DFT results

calcium metavanadate (CaV2O6) in No. 12 | r2SCAN | cohesive energy per atom 5.97 eV atom⁻¹
fluorite calcium fluoride | OFR2 | elastic modulus C33 172 GPa | elastic modulus C44 35.5 GPa | elastic modulus C66 35.5 GPa [experimental value: C44 = 33.83 GPa (single crystal, 300 K), C66 = 33.8 GPa (fluorite, single crystal)]
iron oxychloride (FeOCl) in No. 59 | HSEsol | volume per atom 17.1 A^3/atom [experimental value: volume = 16.47 Å³/atom (diffraction)]
C15 Cr2Nb | PBE | lattice parameter along the a axis 6.949 angstrom [experimental value: a = 6.99 Å (MgCu2 type)]
In2Te3 in Imm2 | HSEsol | theoretical band gap 0.90 eV [experimental value: In2Te3 (high-temperature, sphalerite, F-43m): band gap = 1.04 eV (298 K)]
Ni3Sn-type Mg0.75Cd0.25 | rVV10 | lattice parameter along the a axis 6.287 angstrom | lattice constant c 5.100 angstrom [experimental value: a = 6.26, c = 5.07 Å (DO19)]
zirconium triiodide (ZrI3) in No. 59 | PBE+D3 | theoretical band gap 0.00 eV
Rb4Ge(P2Se6)2 in Pca21 | PBEsol | theoretical band gap 1.35 eV [experimental value: Rb4Ge(P2Se6)2 (orthorhombic): band gap = 2.0 eV]
manganese bismuth telluride (Bi2MnTe4) in No. 166 | r2SCAN | cohesive energy per atom 2.75 eV atom⁻¹
In2Na2SiS6 in No. 9 | HSE06+D3 | ΔE_f -0.99 eV atom⁻¹
Fe2Ca3Si3O12 in No. 230 | PBE+U | spin magnetic moment of Fe 3.98 μ_B
normal spinel magnesium aluminate, geometry optimized with r2SCAN | CAM-B3LYP | theoretical smallest direct gap 10.57 eV
fluorite thorium dioxide | MS2 | ΔE_f -3.94 eV atom⁻¹ [experimental value: formation enthalpy = -1226.4 kJ/mol (fluorite, 298 K, combustion calorimetry)]
spinel CdCr2O4 in Fd-3m | r2SCAN+D3 (remark: the highest polar mode's) | frequency of the q = 0 transverse optical mode 605 1/cm
Re2C in No. 194 | optB86b-vdW | bulk modulus K 413 GPa [experimental value: bulk modulus = 375 GPa (single crystal, single-crystal XRD under compression)]
zircon-type cerium vanadate | HSEsol | bulk modulus K 126 GPa [experimental value: bulk modulus = 125 GPa (zircon, powder, 300 K, high-pressure synchrotron XRD)]
D023 hafnium trialuminide | BEEF-vdW, with its ensemble's spread | ΔE_f -0.40 eV atom⁻¹ [experimental value: formation enthalpy = -148 kJ/mol (give or take 0.021, at 300 K, by direct drop calorimetry)]
rock-salt tin telluride | BEEF-vdW (remark: negative for an imaginary frequency, so the structure is unstable in this method) | frequency of the q = 0 transverse optical mode -58.3 1/cm [experimental value: zone-centre TO phonon = 3.2 meV, or 25.8 cm⁻¹ (rock salt, 4 K)]
orthorhombic cesium lead bromide | LDA (remark: it relaxed far from the starting structure) | volume per atom 36.5 A^3/atom [experimental value: volume = 39.83 Å³/atom (diffraction)]
rock-salt calcium sulfide, geometry optimized with r2SCAN | r2SCAN with independent particles and r2SCAN's gap | electronic part of the relative permittivity (ε_el) 4.85
Ti2Na2Sb2O in No. 139 | optB86b-vdW | lattice parameter along the a axis 4.117 angstrom | lattice constant c 16.633 angstrom [experimental value: a = 4.144, c = 16.561 Å]
alpha-Fe2O3 in R-3c | PBE | bulk modulus K 171 GPa [experimental value: bulk modulus = 231 GPa (powder, X-ray diffraction under hydrostatic compression below 30 kbar)]
Nb2AlC MAX phase in P63/mmc | PBE | isotropic shear modulus 115 GPa | E (polycrystalline average) 284 GPa | isotropic Poisson ratio ν 0.228 | elastic modulus C11 313 GPa | elastic modulus C12 90.7 GPa | elastic modulus C13 117 GPa [experimental value: shear modulus = 117 GPa (polycrystal, ultrasonic speeds of sound), Young's modulus = 286 GPa (polycrystal, ultrasonic speeds of sound), Poisson's ratio = 0.21 (polycrystal, ultrasonic speeds of sound)]
Zr2Ag in I4/mmm | BEEF-vdW, with its ensemble's spread | ΔE_f -0.09 eV atom⁻¹
indium(I) iodide (InI) in No. 63, r2SCAN+rVV10 optimized structure | AFQMC | cohesive energy per atom 2.58 eV atom⁻¹ [experimental value: cohesive energy = 2.35 eV per atom]
Ag7AsS6 in P213 | LDA | volume per atom 19.0 A^3/atom [experimental value: volume = 20.52 Å³/atom (diffraction)]
L21 TiCo2Si | PBE0 | magnetization M 0.50 μB/atom [experimental value: saturation moment per atom = 0.49 μB (L2_1)]
orthorhombic I in Cmce | r2SCAN-L | volume per atom 44.2 A^3/atom [experimental value: volume = 41.15 Å³/atom (100 K, diffraction)]
monoclinic WO3 in P21/c | MS2 | lattice parameter along the a axis 7.387 angstrom | length of lattice vector b 7.567 angstrom | lattice constant c 10.690 angstrom | angle between the a and c axes 133.44 deg [experimental value: a = 7.297, b = 7.528, c = 7.68 Å (monoclinic, powder, P21/n setting, XRD Rietveld refinement, on the paper's own axes)]
α-Ta2C in P-3m1 | r2SCAN | lattice parameter along the a axis 3.110 angstrom | lattice constant c 4.943 angstrom [experimental value: a = 3.105, c = 4.944 Å (hcp)]
Mn5Si3-type Y5Si3 | HSEsol | ΔE_f -0.83 eV atom⁻¹
lithium gadolinium fluoride (LiGdF4) in No. 88 | r2SCAN | ΔE_f -4.00 eV atom⁻¹